{"compound": "VWIr2", "space_group": "No. 123", "system": "Vac_W⁰, supercell size: 32 atoms, reference: pure elements", "method": "PET-OMAD-S (machine-learned potential)", "energy of formation [eV]": 2.56}
{"compound": "(100) Pd6CuZn2 surface", "space_group": "No. 69", "system": "8.0-Å-thick slab", "method": "SOGGA", "remark": "doubtful: it includes the strain energy of another functional's geometry", "E_surf [J m⁻²]": 1.90}
{"compound": "NiBi2O6", "space_group": "P42/mnm", "system": "(001) surface, 14.7 Å film", "method": "DFT-LDA", "remark": "doubtful: it includes the strain energy of another functional's geometry", "E_surf [J m⁻²]": 1.18}
{"compound": "Mg2Y4MnCrB2", "space_group": "No. 139", "method": "hybrid DFT (HSE06)", "net magnetization [Bohr magnetons per atom]": 0.47}
{"compound": "Ag2NiGaF8", "space_group": "No. 65", "method": "DFT (r2SCAN)", "unit-cell edge length a [Å]": 7.116, "cell parameter along the b axis [Å]": 7.457, "length of lattice vector c [Å]": 6.107}
{"compound": "Nb3B4", "space_group": "C2/m", "system": "In substituting for Nb (7-fold site), 1 in 15", "method": "PBEsol+DMFT", "maximum PM-phase persistent d-shell moment [μ_B]": 0.094, "instantaneous d-shell moment (maximum over sites) [μ_B]": 1.688}
{"compound": "chalcopyrite copper indium sulfide", "method": "rMS-RPBEl", "remark": "doubtful: it includes the strain energy of another functional's geometry", "ΔH_f [eV per atom]": -0.37, "experiment": "formation enthalpy -221.7 kJ/mol"}
{"compound": "MnIn2S2Se2", "space_group": "Cm", "system": "Cu substituting for Mn, 1 in 4", "method": "vdW-DF2", "remark": "doubtful: it includes the strain energy of another functional's geometry", "energy of substitution [eV]": 1.10}
{"compound": "SrAu3", "space_group": "No. 166", "method": "DFT (r2SCAN)", "unit-cell edge length a [Å]": 4.697, "length of lattice vector c [Å]": 15.14, "crystallographic density D_x [g/cm³]": 11.69, "mean NN distance [Å]": 2.884, "shortest interatomic distance [Å]": 2.788}
{"compound": "Y4Mn3Re3Ni2Si8", "space_group": "No. 121", "method": "vdW-DF2", "remark": "doubtful: it includes the strain energy of another functional's geometry", "excess enthalpy over a mechanical mixture of P-4m2 Y2Mn3NiSi4 and P-4m2 Y2Re3NiSi4 [meV/atom]": -0.066}
{"compound": "Nb2C (diniobium carbide)", "space_group": "No. 164", "method": "hybrid DFT (HSE06)", "near-Fermi-level density of states (DOS, window half-width ≈ 0.4 eV) [states/eV per atom]": 0.265}
{"compound": "Sr4Mg3", "space_group": "No. 139", "method": "DFT-LDA", "lowest ω_opt(Γ) (< 0 if imaginary) [cm⁻¹]": 48.02}
{"compound": "TiW2Mo4Al", "space_group": "No. 166", "method": "r2SCAN+rVV10+SOC", "near-Fermi-level density of states (DOS, window half-width ≈ 0.4 eV) [states/eV per atom]": 0.746}
{"compound": "(11-20) Ti4SnN2O surface", "space_group": "No. 187", "system": "7.6-Å-thick slab", "method": "hybrid DFT (HSE06)", "near-Fermi-level density of states (DOS, window half-width ≈ 0.2 eV) [states/eV per atom]": 0.379}
{"compound": "tetragonal diplatinum silicide", "system": "Ag_Pt, site fraction 1/16", "method": "DFT (r2SCAN)", "unit-cell edge length a [Å]": 3.934, "length of lattice vector c [Å]": 6.045, "⟨d_NN⟩ (dopant site, 10-fold coordination) [Å]": 2.731, "relative change in mean atomic volume [%]": 0.949}
{"compound": "WMoVSe6", "system": "sheet", "method": "r2SCAN+rVV10", "calculated widest DOS gap near the Fermi level E_F [eV]": 0.332, "calculated gap between the highest occupied and lowest unoccupied levels [eV]": 0.332}
{"compound": "(110) NaCl-type gadolinium phosphide surface", "system": "10.0-Å-thick slab", "method": "LDA (VWN)", "remark": "doubtful: it includes the strain energy of another functional's geometry", "E_surf [J m⁻²]": 1.68}
{"compound": "Re4FeSi3", "space_group": "No. 140", "method": "TASK", "net magnetization [Bohr magnetons per atom]": 0.27}
{"compound": "(11-20) La2IrAg surface", "space_group": "No. 166", "system": "12.6-Å-thick slab", "method": "DFT (PBEsol)", "calculated energy gap [eV]": 0.00}
{"compound": "(110) CrFe2Al surface", "space_group": "No. 123", "system": "3.9-Å-thick slab", "method": "rev-vdW-DF2", "remark": "doubtful: it includes the strain energy of another functional's geometry", "E_surf [J m⁻²]": 2.54}
{"compound": "V12Ga3Sn", "space_group": "No. 47", "system": "neutral vanadium antisite on the Ga site (site 1 of 2), supercell size: 32 atoms, reference: pure elements", "method": "hybrid DFT (HSE06)", "remark": "doubtful: it includes the strain energy of another functional's geometry", "energy of formation [eV]": 0.44}
{"compound": "MgCd3Zn2Se6", "space_group": "No. 8", "method": "DFT (r2SCAN)", "unit-cell edge length a [Å]": 15.61, "cell parameter along the b axis [Å]": 4.194, "length of lattice vector c [Å]": 10.03}
{"compound": "Cu3Au-type Pt3Sn", "system": "Cu_Sn, site fraction 1/8", "method": "DFT (r2SCAN)", "energy of substitution [eV]": 1.17}
{"compound": "TiRhAl5", "space_group": "No. 123", "system": "V_Al⁰ (12-fold site), periodic cell with 28 atoms", "method": "hybrid DFT (HSE06)", "near-Fermi-level density of states (DOS, window half-width ≈ 0.4 eV) [states/eV per atom]": 0.282}